First-principles data

1. Ca-Ag-Sn compound CaAgSn2 (P4/nmm, tetragonal): r2SCAN cell volume per atom 24.8 Å^3/atom
2. Ta-Fe-Ni compound TaFeNi2 (P4/mmm, tetragonal): PBEsol D(E) averaged from about 0.2 eV below to about 0.2 eV above EF 0.900 states/eV per atom, average electron speed at the Fermi level 1.848 10⁵ m/s, spin polarization around the Fermi energy -72.69 %, maximum local spin moment 0.847 μB
3. Nb-Pt compound NbPt3 (Pm-3m, cubic): PBEsol cell volume per atom 15.4 Å^3/atom; vs observed: NbPt3 (P21/m): volume 15.35 Å³/atom (diffraction)
4. sodium bismuth sulfide (R-3m, rhombohedral), R-3m before relaxation: HSE06 calculated band-gap energy 2.15 eV; vs observed: NaBiS2 (alloy, Fm-3m): band gap 1.4 eV (nanostructure, optical absorption)
5. iridium aluminum bismuth oxide IrAl2BiO8 (Cmmm, orthorhombic): PBEsol (remark: doubtful) formation energy -1.77 eV per atom
6. strontium sulfide Sr2S3 (P-1, triclinic): MGGAC (remark: doubtful) reciprocal of the direction-averaged inverse hole effective mass 1.111 m0
7. NaSrHfNbO6 (F-43m, cubic), +3% isotropic strain within the (001) plane: r2SCAN mass density 5.777 g/cm3, average nearest-neighbor distance ⟨dNN⟩ 2.179 angstrom, minimum first-shell distance around Sr 2.878 angstrom, maximum first-shell Sr–neighbour separation r_max 2.936 angstrom, εzz (z normal to the (001) plane) -1.158 %
8. Mn-Co-Sn compound Mn2CoSn (F-43m, cubic), at p = 10 GPa: LAK D(E) averaged from about 0.2 eV below to about 0.2 eV above EF 0.323 states/eV per atom, average electron speed at the Fermi level 5.700 10⁵ m/s, spin polarization around the Fermi energy -9.34 %, maximum local spin moment 3.791 μB
9. InGa5P2Sb4 (P3m1, trigonal), +0.75% isotropic strain within the (0001) plane: PBEsol cell volume per atom 26.9 Å^3/atom
10. gallium selenide (F-43m, cubic): HSE06 (remark: doubtful: it includes the strain energy of another functional's geometry) formation energy -0.20 eV per atom; vs observed: GaSe (phase not stated): formation enthalpy -146.4 kJ/mol (298 K)
11. Ba2SrRu3O9 (R-3m): r2SCAN formation energy -2.04 eV per atom
12. Ti3Ni3Ge2Si (Imm2, orthorhombic): SevenNet-l3i5 (machine-learned potential) (remark: without LO-TO splitting) highest-frequency Γ mode without LO–TO splitting 338 1/cm
13. Ba4AsTe2Br (I4/mmm, tetragonal): PBEsol0 calculated minimum vertical band gap 2.112 eV
14. Pt-Ni compound Pt4Ni5 (I4/mmm, tetragonal), +1.6% isotropic strain within the (001) plane: MEAM (force field) cell volume per atom 12.9 Å^3/atom
15. Ta-V-Cr compound Ta5VCr2 (I4/mmm, tetragonal), +1.5% isotropic strain within the (110) plane: HSEsol cell volume per atom 15.7 Å^3/atom
16. C26H10F2N4S2 (P-1, triclinic), at p = 1 GPa: LDA (remark: doubtful) reciprocal of the direction-averaged inverse hole effective mass 2.008 m0
17. magnesium tin selenide Mg2SnSe4 (Fd-3m, cubic), +1.6% isotropic strain within the (001) plane: LDA cell volume per atom 24.2 Å^3/atom
18. Ag-Co compound Ag8Co (I4/mmm, tetragonal): r2SCAN (remark: not the ground state) compression modulus 107 GPa
19. L12 Fe3Ga: optPBE-vdW net magnetic moment μ 1.74 μ_B/atom
20. Mg4CoSTe4 (I-4): PET-OMat-S (machine-learned potential) cell volume per atom 30.3 Å^3/atom
21. hafnium magnesium gallium nitride Hf4MgGaN2 (P-6m2, hexagonal): optB88-vdW D(E) averaged from about 0.2 eV below to about 0.2 eV above EF 0.421 states/eV per atom
22. C3H5NSe2 (P-1, triclinic): HSE06+D3(BJ) calculated band-gap energy 3.59 eV
23. Ni2SSe (Cmmm): SCAN D(E) averaged from about 0.4 eV below to about 0.4 eV above EF 0.557 states/eV per atom
24. platinum thallium fluoride PtTl2F6 (P-3m1, trigonal): PET-MAD-S 1.6 (machine-learned potential) compression modulus 31 GPa
25. Y-Pt-In-Ga compound Y2Pt10In3Ga (Amm2, orthorhombic): optB88-vdW (remark: doubtful: it includes the strain energy of another functional's geometry) formation energy -0.69 eV per atom
26. lead zirconate (P2_1/m, monoclinic): r2SCAN calculated band-gap energy 3.31 eV
27. Cd2Ge3O8 (C2/m, monoclinic): PBEsol formation energy -1.61 eV per atom
28. NiAu (R-3m), on the lattice of PtAu: MS-B86bl D(E) averaged from about 0.2 eV below to about 0.2 eV above EF 1.263 states/eV per atom, average electron speed at the Fermi level 3.072 10⁵ m/s, spin polarization around the Fermi energy -74.35 %, maximum local spin moment 0.796 μB
29. BaYSb (I4/mmm): HSE06 D(E) averaged from about 0.2 eV below to about 0.2 eV above EF 0.843 states/eV per atom
30. Mg-La-Co-Au compound MgLa2CoAu (P4/mmm, tetragonal): mBEEF cell volume per atom 25.4 Å^3/atom
31. Al3BNP3 (Cm, monoclinic), -2% isotropic strain within the (010) plane: rSCAN calculated minimum vertical band gap 0.861 eV
32. lanthanum platinum indium oxide LaPtInO6 (P312, trigonal): OFR2 D(E) averaged from about 0.2 eV below to about 0.2 eV above EF 0.808 states/eV per atom